Simulation summary

We ran rev-vdW-DF2 on Cd₃HgSe₄ (space group Cm) and found that its calculated energy band gap is 0.00 eV.
When MgGeN2 (Pna21) is measured, the band gap is 4.28 eV (film, optical transmittance). We ran HSE03 on MgGeN₂ (space group P3m1) ((0001) plane strained biaxially by +1%, remaining dimensions unchanged) and found that its calculated energy band gap is 0.87 eV.
We ran PW91 on LaLuAl₂O₆ (space group P4/mmm) and found that its calculated energy band gap is 3.09 eV.
We ran PBE0 on TiPb₂S₆ (space group P3̄m1) ((0001) biaxial strain, ε = +0.75%) (remark: doubtful: the step to a band edge, which was taken from another method's bands, may not hold here) and found that its calculated energy band gap is 1.26 eV.
As measured, WMoS4 (alloy, P63/mmc) has a band gap of 1.4 eV (photoluminescence at ambient conditions). When WMoS₄ (space group Pm) is calculated with GFN1-xTB (tight binding), the calculated energy band gap is 0.00 eV.
We ran PBE on B₃PAsSb (space group P3m1) and found that its calculated energy band gap is 0.47 eV.
When Sc2FeO3S (space group P-6m2) (spins alternating (0001) planes) is calculated with PBEsol, the calculated energy band gap is 0.00 eV.
When a sheet of InGaSe2 is calculated with LAK, the calculated energy band gap is 2.49 eV.
When FePtNi (space group P3m1) ((0001) biaxial strain, ε = +3%) is calculated with LDA, the calculated energy band gap is 0.00 eV.
We ran HSE06 on Ba2TiSnO6 (space group Pmm2) (+1.6% uniaxial strain along [001]) and found that its calculated energy band gap is 3.57 eV.
When BiSb₃Se₃Te₃ (space group R3m) (+1.6% strain applied along the [100] axis) is calculated with B3LYP, the calculated energy band gap is 0.90 eV.
Experimentally, unstrained AgCl (Fm-3m) has a band gap of 3.29 eV (indirect). When rock-salt AgCl ((110) plane strained biaxially by +3%, remaining dimensions unchanged) is calculated with GFN1-xTB (tight binding), the calculated energy band gap is 1.87 eV.
We ran PBEsol on Hf₂ZrWN₄ (space group P2/m) and found that its calculated energy band gap is 0.00 eV.
As measured, ZnS (8H, P63mc) at ambient pressure has a band gap of 3.83 eV. We ran HSE06@PBE on 8H-ZnS (at 8 GPa) and found that its calculated energy band gap is 3.87 eV.
We ran TPSS on beta-NaS (space group P6₃/mmc) ((0001) biaxial strain, ε = -0.5%) and found that its calculated energy band gap is 1.50 eV.
When SrSnO3 (Pnma) is measured, the optical gap is 3.88 eV (298 K, direct allowed, undoped sample, UV-visible absorption). We ran HSE06@PBE on SrSnO₃ (space group Imma) ((001) biaxial strain, ε = -4.5%) and found that its calculated energy band gap is 3.79 eV.
Experimentally, In3AlP4 (alloy, P63mc) has a band gap of 2.05 eV (nanostructure, 300 K, cathodoluminescence). We ran PBE+D4 on In₃AlP₄ (space group R3m) ((0001) biaxial strain, ε = +2%) and found that its calculated energy band gap is 0.94 eV.
We ran revTPSS on CaIn₂Si₂ (space group P4mm) ((001) plane strained biaxially by +3%, remaining dimensions unchanged) and found that its calculated energy band gap is 0.00 eV.
When VMoSe2Te2 (space group P3m1) (on the lattice of WMoSe2Te2) is calculated with LDA, the calculated energy band gap is 0.00 eV.
Experimentally, HgSe (F-43m) has a band gap of 0.0 eV (zero-gap material). When cinnabar-type HgSe is calculated with HSEsol, the calculated energy band gap is 1.05 eV.
When CdHgSTe (space group R3m) (at 0.5 GPa) is calculated with r2SCAN, the calculated energy band gap is 0.00 eV.
As measured, unstrained Ga0.5In0.5Sb (alloy, F-43m) has a band gap of 0.43 eV. When CuAu-ordered InGaSb₂ (space group P4̄m2) (+1.2% strain applied along the [100] axis) is calculated with WC, the calculated energy band gap is 0.00 eV.
Measurements on HfO2 (phase not stated) find a band gap of 5.6 eV (approximate, gate dielectric). When anatase HfO2 (space group I41/amd) is calculated with PBE, the calculated energy band gap is 4.53 eV.
When InGa₇Se₈ (space group P3m1) (shear strain of +2.4% between the [11̄00] and [0001] directions) is calculated with PBE+D3(BJ), the calculated energy band gap is 0.64 eV.
We ran r2SCAN on CuAu-ordered AlGaAs2 (space group P-4m2) (+3% biaxial strain in the (110) plane, other dimensions held) and found that its calculated energy band gap is 1.08 eV.
We ran HSE06@PBE on MgZnSnGeO6 (space group R3) and found that its calculated energy band gap is 4.16 eV.
We ran PBE+D3(BJ) on LiOH (space group P4/nmm) (-0.8% strain applied along the [110] axis) and found that its calculated energy band gap is 4.37 eV.
When Sn₃GeSi₂ (space group P3m1) ((101̄0) biaxial strain, ε = +1%) is calculated with PBE, the calculated energy band gap is 0.00 eV.
We ran HSE06 on SrSnN₂ (space group P4/nmm) and found that its calculated energy band gap is 1.50 eV.
As measured, GaAlO3 (alloy, R-3c) has a band gap of 6.45 eV (film, XPS energy-loss onset). We ran PBE on GaAlO₃ (space group R3̄) and found that its calculated energy band gap is 3.75 eV.
We ran revPBE on GaAlInB₅N₈ (space group Pm) ((001) plane strained biaxially by -2.25%, remaining dimensions unchanged) and found that its calculated energy band gap is 2.64 eV.
We ran LDA on In₂GaN₂Sb (space group P3m1) and found that its calculated energy band gap is 0.00 eV.